Computed values

Compound	Symmetry	System	Theory	Remark	Result	measured
tetragonal Cu3TeSe	P4mm	superlattice with a 1 + 1 repeat	DFT-PBE	-	density of electronic states g(E) within roughly 0.4 eV on either side of the Fermi level 0.437 states/eV per atom	-
tetragonal FeCo2Ni	P4/mmm	-	DFT (LDA)	-	density of electronic states g(E) within roughly 0.4 eV on either side of the Fermi level 0.908 states/eV per atom; spin polarisation of the electronic states near the Fermi level -51.56 %; maximum local spin moment 2.708 μ_B	-
orthorhombic AlInGa2N2As2	Pmm2	superlattice with a 1 + 1 repeat	DFT-PBE	-	density of electronic states g(E) within roughly 0.4 eV on either side of the Fermi level 0.134 states/eV per atom	-
delta-NbNi3	-	-	PW91	-	density of electronic states g(E) within roughly 0.4 eV on either side of the Fermi level 0.695 states/eV per atom	-
Ti4Si2PbGe	Pmmm	1 + 1 superlattice	DFT-PBE	doubtful: the cell's symmetry or starting geometry may have kept it from a lower structure	density of electronic states g(E) within roughly 0.4 eV on either side of the Fermi level 0.729 states/eV per atom	-
tetragonal Fe4CoCuNi2	P4/mmm	superlattice with a 1 + 1 repeat	DFT-PBEsol	-	density of electronic states g(E) within roughly 0.4 eV on either side of the Fermi level 0.990 states/eV per atom; spin polarisation of the electronic states near the Fermi level -44.22 %; maximum local spin moment 2.595 μ_B	-
orthorhombic PdNiGeSi	Pmm2	-	LDA (VWN)	-	density of electronic states g(E) within roughly 0.4 eV on either side of the Fermi level 0.316 states/eV per atom	-
monoclinic FeNiB2	P21/m	superlattice with a 2 + 2 repeat	DFT-PBE	doubtful: the average over energy may be far from the value at the Fermi level itself, and can even change the other way	density of electronic states g(E) within roughly 0.4 eV on either side of the Fermi level 0.481 states/eV per atom	-
monoclinic SnPbGe2P2As2	Cm	superlattice with a 2 + 2 repeat	revPBE+D3(BJ)	-	density of electronic states g(E) within roughly 0.4 eV on either side of the Fermi level 0.338 states/eV per atom	-
orthorhombic TaNbAsP	Pmm2	superlattice with a 1 + 1 repeat	DFT-PBEsol	-	density of electronic states g(E) within roughly 0.4 eV on either side of the Fermi level 0.246 states/eV per atom	-
trigonal HfSTe	P3m1	-	DFT (LDA)	-	density of electronic states g(E) within roughly 0.4 eV on either side of the Fermi level 0.217 states/eV per atom	-
monoclinic Ti2SeS	P21/c	superlattice with a 2 + 2 repeat	DFT-PBEsol	doubtful: the average over energy may be far from the value at the Fermi level itself, and can even change the other way	density of electronic states g(E) within roughly 0.4 eV on either side of the Fermi level 0.641 states/eV per atom	-
rhombohedral Cs2WBr3Cl3	R-3m	superlattice with a 2 + 2 repeat	DFT-PBEsol	doubtful	density of electronic states g(E) within roughly 0.4 eV on either side of the Fermi level 0.777 states/eV per atom	-
diamond-cubic Ge	-	-	PW91	-	density of electronic states g(E) within roughly 0.4 eV on either side of the Fermi level 0.036 states/eV per atom	-
tetragonal Nb2HfCN2	I4/mmm	-	DFT-PBE	-	density of electronic states g(E) within roughly 0.4 eV on either side of the Fermi level 0.426 states/eV per atom	-
hexagonal Mn3Fe3Ge2	P-6m2	-	SCAN	-	density of electronic states g(E) within roughly 0.4 eV on either side of the Fermi level 0.765 states/eV per atom; spin polarisation of the electronic states near the Fermi level -4.31 %; maximum local spin moment 2.365 μ_B	-
orthorhombic MoWSi4	Pmmn	superlattice with a 2 + 2 repeat	LAK	-	density of electronic states g(E) within roughly 0.4 eV on either side of the Fermi level 0.085 states/eV per atom	-
Zr3CN	R3m	-	DFT (LDA)	-	density of electronic states g(E) within roughly 0.4 eV on either side of the Fermi level 0.550 states/eV per atom	-
PtAg2Au2	P2/m	1 + 1 superlattice	DFT-PBE	-	density of electronic states g(E) within roughly 0.4 eV on either side of the Fermi level 0.351 states/eV per atom	-
6R-TaS2	R3m	-	PBE+D3(BJ)	-	density of electronic states g(E) within roughly 0.4 eV on either side of the Fermi level 0.509 states/eV per atom	-
TiNbRu2	P4/mmm	-	DFT-PBEsol	-	density of electronic states g(E) within roughly 0.4 eV on either side of the Fermi level 0.724 states/eV per atom	-
tetragonal PtAgCu2	P4/mmm	-	DFT-PBE	-	density of electronic states g(E) within roughly 0.4 eV on either side of the Fermi level 0.313 states/eV per atom	-
Ni	Fm-3m	-	DFT-PBE	-	density of electronic states g(E) within roughly 0.4 eV on either side of the Fermi level 1.578 states/eV per atom; spin polarisation of the electronic states near the Fermi level -65.33 %; maximum local spin moment 0.606 μ_B; free-carrier plasma energy averaged over all directions 6.957 eV; bulk resistivity × MFP, directional mean 4.150 10⁻¹⁶ Ω m²	ordered moment 0.62 μB (for Ni, neutron scattering), plasma energy 4.9 eV; Ni (Fm-3m): product of resistivity and mean free path 18.3 10⁻¹⁶ Ω m² (film, 295 K, by Fuchs' model, Fuchs-Sondheimer fit of resistivity against thickness)
triclinic HfZrCoP	P-1	superlattice with a 2 + 2 repeat	WC	-	density of electronic states g(E) within roughly 0.4 eV on either side of the Fermi level 0.794 states/eV per atom	-
tetragonal Fe6NiPt	P4/mmm	superlattice with a 2 + 2 repeat	WC	-	density of electronic states g(E) within roughly 0.4 eV on either side of the Fermi level 1.056 states/eV per atom; spin polarisation of the electronic states near the Fermi level -41.33 %; maximum local spin moment 2.751 μ_B	-
hexagonal RuOs	P-6m2	superlattice with a 1 + 1 repeat	DFT-PBEsol	-	density of electronic states g(E) within roughly 0.4 eV on either side of the Fermi level 0.697 states/eV per atom; free-carrier plasma energy averaged over all directions 8.556 eV; free-carrier plasma energy in the ab plane 8.139 eV; free-carrier plasma energy in the c direction 9.335 eV; bulk resistivity × MFP, directional mean 5.088 10⁻¹⁶ Ω m²; basal-plane ρλ 5.769 10⁻¹⁶ Ω m²	-
tetragonal CoNiTa4	P4/mmm	superlattice with a 1 + 1 repeat	revTPSS	-	density of electronic states g(E) within roughly 0.4 eV on either side of the Fermi level 1.050 states/eV per atom; spin polarisation of the electronic states near the Fermi level 11.68 %; maximum local spin moment 0.853 μ_B	-
trigonal Ti4Ta2AlCrC4	P-3m1	superlattice with a 2 + 2 repeat	DFT-PBE	-	density of electronic states g(E) within roughly 0.4 eV on either side of the Fermi level 0.426 states/eV per atom; spin polarisation of the electronic states near the Fermi level 6.86 %; maximum local spin moment 2.619 μ_B	-
LaYCF	R-3m	2 + 2 superlattice	optB88-vdW	-	density of electronic states g(E) within roughly 0.4 eV on either side of the Fermi level 0.340 states/eV per atom	-
trigonal PtTeSe	P3m1	-	DFT (LDA)	-	density of electronic states g(E) within roughly 0.4 eV on either side of the Fermi level 0.330 states/eV per atom	-
AgCu3Ni2Sn2	Pmm2	-	DFT-PBEsol	-	density of electronic states g(E) within roughly 0.4 eV on either side of the Fermi level 0.475 states/eV per atom	-
trigonal Hf2SeTe3	P3m1	-	DFT (LDA)	-	density of electronic states g(E) within roughly 0.4 eV on either side of the Fermi level 0.267 states/eV per atom	-